DFT results

formula	symmetry	system	theory	result	experimental value
PdPt3Te8	C2/m, monoclinic	substitutional I impurity at the Te site (I_Te) (site 1 of 3), 1 in every 24 substituted	rev-vdW-DF2	electronic DOS in a window of about ±0.4 eV centered on the Fermi energy 0.418 states/eV per atom	-
Ga3AlN2P2	R3m	(11-20) surface, 3.5 Å film	r2SCAN meta-GGA	EA 3.18 eV	-
KFeMo2O8	P-3m1	(10-10) surface, 4.9 Å film	r²SCAN+rVV10	largest on-site spin moment 2.853 Bohr magnetons	-
SiBiTe3	R-3	-	MS1	calculated Eg (direct) 1.035 eV	band gap = 0.25 eV (infrared absorption edge)
LaYRu2Zn	Imm2	neutral Y-on-Zn antisite, 30-atom cell	GGA-PBEsol	electronic DOS in a window of about ±0.4 eV centered on the Fermi energy 0.768 states/eV per atom	-
As6LaY5 (010)	C2/m, monoclinic	thickness t = 6.2 Å	r²SCAN+SOC	calculated band gap Eg 0.00 eV	-
La8Ge5Te	I-4	neutral La vacancy (9-fold site), 28-atom cell	WC	electronic DOS in a window of about ±0.4 eV centered on the Fermi energy 0.630 states/eV per atom	-
elpasolite Cs2NaLaCl6	Fm-3m	K substituting for Na, 1 in 4	r2SCAN meta-GGA	calculated largest energy gap near the Fermi level 5.308 eV; calculated E_gap (HOMO-LUMO) 5.308 eV	-